Compound; Space group; lab value; Functional; Result
SrSnO2; Pmmn; -; HSE06; "theoretical least direct gap 1.89 eV; theoretical band gap with spin-orbit coupling 1.79 eV"
Pb3O4; P42/mbc; band gap 2.1 eV (diffuse reflectance spectroscopy); DD-r2SCANH with spin-orbit coupling; theoretical band gap 2.6 eV
CsSbF6; R-3; -; r²SCAN; "hole self-trapping energy 1.60 eV; depth of the self-trapped hole's level 4.32 eV"
Ca5Pd2Ga; I4/mcm; -; r²SCAN; theoretical band gap 0.0 eV
SrAl2S4; Cccm; -; r²SCAN; "density 2.71 g/cm³; energy above competing phases 9 meV/atom; cohesive energy 4.66 eV/atom"
MoRu5Al7; P4/nmm; -; r²SCAN; formation energy -0.7 eV per atom
ZrCo; Cmcm; ZrCo (Pm-3m): bulk modulus 140 GPa (polycrystal, 296 K, ultrasonic); r2SCAN+rVV10; bulk modulus 132 GPa
Sr2SnS3; P2_1/m; -; HSE06+D3; magnetic moment 0.0 μB per atom